Experiment gives Cd0.5Zn0.5S0.5Se0.5 (wurtzite, P63mc) a band gap of 2.45 eV (film, 300 K, optical transmission).
Q: What does HSE06@PBE give for trigonal ordered Cd$_{0.5}$Zn$_{0.5}$S$_{0.5}$Se$_{0.5}$ (11$\bar{2}$0) in P3m1, #156 (4.1-Å-thick slab)?
A: The calculated E$_{g}$ is 3.5 eV.

Q: What does GGA-PBE give for a neutral Ga-on-Lu antisite in LuGa3 in Pm-3m (32-atom cell)?
A: The mean density of states in a window of roughly ±0.4 eV centred on E$_{F}$ is 0.350 states/eV per atom.

Task: estimate the SevenNet-0 (machine-learned potential) result for Li2In2Ta3NbN8 in C222.
Answer: largest normal-mode wavenumber at the simulation cell's Brillouin-zone center 527.5 cm^-1 and ΔH$_{mix}$ relative to LiInTa$_{2}$N$_{4}$ (I$\bar{4}$m2) and LiInNb$_{2}$N$_{4}$ (I$\bar{4}$m2) -7.926 meV atom⁻¹

In experiments on undoped SiO2 (quartz, P3121), the band gap is 9.0 eV (approximate).
Task: estimate the HSE06@PBE result for Bi substituting for Si (site 3 of 4) in SiO2 in P1 (12.5% Bi).
Answer: calculated widest DOS gap near the Fermi level E$_{F}$ 4.353 eV, calculated E$_{LUMO}$ − E$_{HOMO}$ 1.641 eV, net spin magnetic moment per cell 1 μB and maximum local spin moment 0.189 μB

Q: What does rSCAN give for MgCdZnO3 in Cm (remark: doubtful: it includes the strain energy of another functional's geometry)?
A: The formation energy per atom is -1.9 eV/atom.

Task: estimate the GGA-PBEsol result for a neutral Se interstitial in rhombohedral ordered Mg$_{0.5}$Zn$_{0.5}$Se in R$\bar{3}$m, #166 (28-atom supercell, referenced to the pure elements).
Answer: defect formation energy 1.6 eV

Task: estimate the GGA-PBE result for hcp rhenium (11$\bar{2}$0) (8.3-Å-thick slab).
Answer: mean density of states in a window of roughly ±0.2 eV centred on E$_{F}$ 0.790 states/eV per atom

Task: estimate the PET-OMat-S (machine-learned potential) result for rhombohedral ordered In$_{0.6}$Al$_{0.4}$P$_{0.8}$As$_{0.2}$ in R3m, #160.
Answer: polycrystalline shear modulus in the Voigt-Reuss-Hill approximation 34.18 GPa, Hill Young's modulus E$_{H}$ 87.04 GPa, C$_{11}$ 114.5 GPa, C$_{12}$ 41.18 GPa, C$_{13}$ 34.08 GPa and C$_{33}$ 128.1 GPa

Q: What does DFT-LDA give for rhombohedral BiSbSe$_{3}$ in R3m, #160?
A: The atomic volume is 26 Å^3/atom.

Q: What does SevenNet-0 (machine-learned potential) give for In substituting for Ga in Ga2AlAs3 in Imm2 (1 in 10)?
A: The substitutional energy is 0.3 eV.

In experiments on GaAl3O6 (alloy, R-3c), the band gap is 7.88 eV (film, XPS energy-loss onset).
Task: estimate the RPBE+D3 result for Zn substituting for Al (site 1 of 3) in GaAl3O6 in R3 (1 in 12).
Answer: calculated widest DOS gap near the Fermi level E$_{F}$ 4.425 eV and calculated E$_{LUMO}$ − E$_{HOMO}$ 0.000 eV

Task: estimate the GGA-PBEsol result for tetragonal LaCo$_{2}$B$_{2}$ in I4/mmm, #139.
Answer: mean density of states in a window of roughly ±0.2 eV centred on E$_{F}$ 0.428 states/eV per atom

Q: What does GGA-PBEsol give for trigonal PbSn$_{2}$Se$_{3}$ (11$\bar{2}$0) in P$\bar{3}$m1, #164 (8.5-Å-thick slab)?
A: The valence band maximum below the vacuum level is 4.5 eV.

Q: What does GGA-PBE give for Hg substituting for In in Sr2Pd2In in P-1 (1 in 6) (remark: doubtful: it includes the strain energy of another functional's geometry)?
A: The substitutional energy is -0.5 eV.

Q: What does PBE0@PBE give for a sheet of GaSe?
A: The electron affinity χ is 3.4 eV.

Q: What does r²SCAN give for the neutral Ca vacancy in tetragonal Ca$_{2}$SnGe$_{2}$ in P4/mbm, #127 (30-atom simulation cell)?
A: The mean outward displacement of first-shell atoms from the defect site is -0.022 Å and the largest displacement magnitude among host-lattice atoms is 0.068 Å.

Task: estimate the PET-OMAD-S (machine-learned potential) result for the neutral N vacancy in trigonal TaNbCN in P3m1, #156 (36-atom supercell, referenced to the pure elements).
Answer: defect formation energy 3.6 eV

Q: What does SCAN give for tetragonal Y$_{3}$InPN$_{3}$ in P4/mmm, #123 (remark: doubtful: it includes the strain energy of another functional's geometry)?
A: The formation energy per atom is -1.2 eV/atom.

Q: What does TPSS give for Mn substituting for Ni in B33 ZrNi in Cmcm (25% Mn)?
A: The mean density of states in a window of roughly ±0.4 eV centred on E$_{F}$ is 0.969 states/eV per atom.

When bulk AlAs (cubic, F-43m) is measured, the band gap is 2.16 eV (indirect).
Q: What does HSE give for aluminum arsenide (110) (4.1-Å-thick slab)?
A: The calculated E$_{g}$ is 2.7 eV.

Q: What does PBE+D3(BJ) give for rhombohedral ordered InSe$_{0.5}$S$_{0.5}$ in R3m, #160?
A: The formation energy per atom is -0.5 eV/atom.

Task: estimate the DFT-LDA result for a sheet of skippenite (Bi2Se2Te) in R-3m (1 layer).
Answer: electron affinity χ 4.8 eV

Task: estimate the GGA-PBEsol result for the (100) surface of rutile GeO2 in P42/mnm (8.9 Å film).
Answer: valence band maximum below the vacuum level 8.4 eV

Task: estimate the HSE06@PBE result for an ultrathin sheet of orthorhombic ordered WS$_{0.5}$Se$_{1.5}$ in Pmc2$_{1}$, #26 (1L) (remark: doubtful).
Answer: electron affinity χ 3.4 eV

Task: estimate the GGA-PBE result for Sn2Si3C5 in Cm.
Answer: unit cell dimension a 10.87 Å, b lattice parameter 3.282 Å and lattice constant c 8.097 Å

Q: What does GGA-PBEsol give for a neutral N interstitial in rhombohedral ordered Sc$_{0.4}$In$_{0.4}$Ga$_{0.2}$N in R3m, #160 (30-atom simulation cell)?
A: The maximum local spin moment is 0.133 μB.

Task: estimate the PBEsol+D3(BJ) result for orthorhombic ordered CdSe$_{0.5}$Te$_{0.5}$ (100) in Pmn2$_{1}$, #31 (6.7-Å-thick slab).
Answer: calculated E$_{g}$ 1.9 eV

Q: What does GGA-PBEsol give for orthorhombic PtPdSi$_{2}$ (100) in Pmn2$_{1}$, #31 (7.1-Å-thick slab)?
A: The workfunction is 4.8 eV.

As measured, NbSe2 (P63/mmc) has a work function of 5.9 eV.
Q: What does rev-vdW-DF2 give for an ultrathin sheet of 3R-niobium diselenide (1L)?
A: The workfunction is 5.7 eV.

Q: What does GGA-PBEsol give for monoclinic ordered Hf$_{0.5}$Zr$_{0.5}$O$_{2}$ (010) in Pc, #7 (5.0-Å-thick slab)?
A: The valence band maximum below the vacuum level is 7.3 eV.

Q: What does GGA-PBEsol give for MnFe2Ni3 in P2/m?
A: The mean density of states in a window of roughly ±0.2 eV centred on E$_{F}$ is 0.947 states/eV per atom, the spin polarization near the Fermi level is 16.24 % and the maximum local spin moment is 2.516 μB.

Q: What does DFT-LDA give for the (11-20) surface of PbSnSe2 in R-3m (8.7 Å film)?
A: The calculated E$_{g}$^dir is 0.894 eV.